{"compound": "Sc3AlIn2N6", "space_group": "C2/m", "method": "mBJ", "hole effective mass m_h* harmonically averaged over directions [m₀]": 0.754}
{"compound": "LaCuNCl", "space_group": "R3m", "method": "PW91", "calculated smallest direct gap [eV]": 2.261}
{"compound": "CoNiSi4(10-10) slab", "space_group": "R-3m", "system": "5.4 Å thick layer", "method": "LDA", "remark": "doubtful: it includes the strain energy of another functional's geometry", "E_surf [J m-2]": 2.13}
{"compound": "CaAlSi", "system": "(11-20) film, approximately 10 Å thick, indexed in the ordered unit cell, with Cd on the outermost Ca sites", "method": "PBEsol", "average nearest-neighbor distance ⟨d_NN⟩ [Å]": 2.632, "vertical distance between the top and bottom atoms [Å]": 8.714, "separation between a replacement atom and the closest atom in the rest of the thin film [Å]": 2.683}
{"compound": "In2PAs(11-20) slab", "space_group": "P3m1", "system": "6.3 Å thick layer", "method": "BLYP", "calculated energy gap [eV]": 1.11}
{"compound": "Ga2SeS", "space_group": "Cm", "system": "sheet, 1-layer", "method": "PBE+D3", "ionization energy [eV]": 6.02}
{"compound": "zinc blende cadmium telluride(1 1 0) slab", "system": "6.9 Å thick layer", "method": "PBEsol", "ionization energy [eV]": 5.24, "experimental value": "ionisation energy 5.8 eV ((110) face)"}
{"compound": "Ti3CN2", "space_group": "C2/m", "system": "point defect V_Ti (q = 0) (site 1 of 2), 30-atom cell, chemical potentials of the pure elements", "method": "PBE", "remark": "doubtful: it includes the strain energy of another functional's geometry", "E_form [eV]": 4.60}
{"compound": "MgZn2O3", "space_group": "Cm", "method": "LDA", "calculated widest band gap in the vicinity of the Fermi level [eV]": 1.333, "calculated energy of the lowest unoccupied state relative to the highest occupied state [eV]": 1.333, "experimental value": "MgZn2O3 (alloy, P63mc): band gap 3.99 eV (film, optical transmission)"}
{"compound": "ZrMoN2", "space_group": "P-6m2", "method": "LAK", "remark": "doubtful: it includes the strain energy of another functional's geometry", "heat of formation [eV atom⁻¹]": -0.91}
{"compound": "LiCo3Fe3Si2Ge2", "space_group": "R3m", "method": "PBEsol", "net magnetic moment μ [μB/atom]": 0.51}
{"compound": "4H-germanium(0001) slab", "system": "6.7 Å layer with hydrogen surface passivation", "method": "PBE", "γ (relative to bulk and molecular H2) [J m-2]": 0.230}
{"compound": "SnSiGe2", "space_group": "I-42d", "method": "LDA", "calculated energy gap [eV]": 0.00}
{"compound": "Pb2RuTaO6", "space_group": "P4/mmm", "method": "BLYP", "net magnetic moment μ [μB/atom]": 0.09}
{"compound": "wurtzite aluminum nitride(10-10) slab", "space_group": "P63mc", "system": "10.8 Å thick layer", "method": "HSE06", "calculated energy gap [eV]": 3.86, "experimental value": "bulk AlN (hexagonal, P63mc): band gap 6.0 eV"}
{"compound": "MgCdZnO3", "space_group": "Imm2", "system": "(100) surface, 10.0 Å film", "method": "HSE06@PBE", "ionization energy [eV]": 6.72}
{"compound": "Pd2PtNi12", "space_group": "C2/m", "method": "PBE", "mean Pd–neighbor distance (12 nearest neighbors) [Å]": 2.631, "mean Pt–neighbor distance (12 nearest neighbors) [Å]": 2.626}
{"compound": "SnSi3", "space_group": "Fmm2", "system": "(010) surface, 4.8 Å film, hydrogen-capped", "method": "PBE", "remark": "doubtful: it includes the strain energy of another functional's geometry", "γ (relative to bulk and molecular H2) [J m-2]": 0.277}
{"compound": "CsGaS2-mC16(1 0 0) slab", "system": "10.7 Å thick layer", "method": "HSE06", "calculated smallest direct gap [eV]": 3.510}
{"compound": "HfTiGe2Si2(1 1 0) slab", "space_group": "F222", "system": "10.9 Å thick layer", "method": "r2SCAN", "density of electronic states g(E) within roughly 0.2 eV on either side of the Fermi level [states/eV per atom]": 0.438}
{"compound": "K2TaAsO6", "space_group": "Fm-3m", "method": "MACE-MPA-0 (machine-learned potential)", "bulk modulus K [GPa]": 161}
{"compound": "TaSnS4", "system": "Y substituting for Ta in a sheet, 1 in 6", "method": "r2SCAN", "WF [eV]": 5.62}
{"compound": "sphene (calcium titanium silicate)", "space_group": "C2/c", "system": "point defect Ti_Si (q = 0), 32-atom cell, chemical potentials of the pure elements", "method": "PBEsol", "E_form [eV]": -0.12}
{"compound": "B11SiAs2", "space_group": "Cm", "system": "middle pair", "method": "PET-MAD-S 1.6+D3(BJ) (machine-learned potential)", "remark": "doubtful: the cells may differ in a second way, such as a distortion that only some of them made, so their differences needn't come from the stated change", "E_int of the pair (< 0 for attraction) [eV]": 1.662}